First-principles data

When Sr4Au4BiSb in P4/m is calculated with PBEsol, the aggregate compressional wave velocity VP is 2.879 km s⁻¹, the speed of sound (shear waves, polycrystal) is 1.415 km s⁻¹ and the θD from the mean sound velocity is 157.3 K.

When a (001)-oriented ordered Mg0.2Cd0.8O surface in I4/m (6.9 Å slab) is calculated with HSE06, the computed Eg is 1.6 eV.

We ran PBEsol on the neutral point defect V_Cl in double perovskite Cs2NaFeCl6 (periodic cell with 30 atoms) and found that its computed largest energy gap near the Fermi level is 0.676 eV and its computed highest occupied to lowest unoccupied eigenvalue gap is 0.000 eV. Measurements on Cs2NaFeCl6 (Fm-3m) find an optical gap of 2.48 eV (at 90 K, by optical absorption, on a single crystal).

We ran HSE06 on the neutral point defect V_Cl in Rb2KRhCl6 in P-3m1 (30-atom cell, chemical potentials of the pure elements) and found that its formation energy E_f is 2.1 eV.

We ran r2SCAN+D3(BJ)-ATM on SrCuZn2Ga in Imm2 and found that its E_f is -0.3 eV/atom.

When KH3Cu2P2O8F2 in C2/m is calculated with MS-PBEl, the computed largest energy gap near the Fermi level is 2.487 eV and the computed highest occupied to lowest unoccupied eigenvalue gap is 1.208 eV.

When Sr2Zn5Sn3 in P4mm is calculated with r2SCAN+D3(BJ), the electronic DOS in a window of about ±0.4 eV centered on the Fermi energy is 0.247 states/eV per atom.

When a (10-10)-oriented La2Ir surface in P-3m1 (14.6 Å slab) is calculated with r2SCAN+SOC, the surface energy γ is 0.9 J/m^2.

We ran revTPSS on Mo3PtS4Te4 in R3m and found that its electronic DOS in a window of about ±0.4 eV centered on the Fermi energy is 0.353 states/eV per atom.

We ran HSE06 on the point defect Pd_Pt in Ba6PtNi in P-31c (site fraction 1/4) (remark: doubtful: it includes the strain energy of another functional's geometry) and found that its ΔE_sub is 0.6 eV.

When a (100)-oriented AuSnSb2 surface in Cmmm (8.8 Å slab) is calculated with LDA (remark: doubtful), the electronic DOS in a window of about ±0.2 eV centered on the Fermi energy is 0.801 states/eV per atom.

When Bi substituting for Se in Zn4S3Se in P63mc (1 in 6) is calculated with r2SCAN+rVV10, the ΔE_sub is 3.4 eV.

When the neutral point defect O_i in ZrSSe in P6_3mc (24-atom cell, chemical potentials of the pure elements) is calculated with LDA (remark: doubtful: it includes the strain energy of another functional's geometry), the formation energy E_f is -1.8 eV.

When a (110)-oriented Y5SbBi4 surface in I4/m (13.9 Å slab) is calculated with OFR2 (remark: doubtful: it includes the strain energy of another functional's geometry), the surface energy γ is 0.9 J/m^2.

We ran MACE-MPA-0+D3(BJ) (machine-learned potential) on Lu2Ge2O7 in C2/m and found that its mean atomic volume is 13 Å³/atom. As measured, Lu2Ge2O7 (P41212) has a volume of 12.43 Å³/atom (diffraction).

We ran LDA on the point defect Pd_Mg in MgB4 in Pnma (site fraction 1/8) (remark: doubtful: it includes the strain energy of another functional's geometry) and found that its ΔE_sub is 2.1 eV.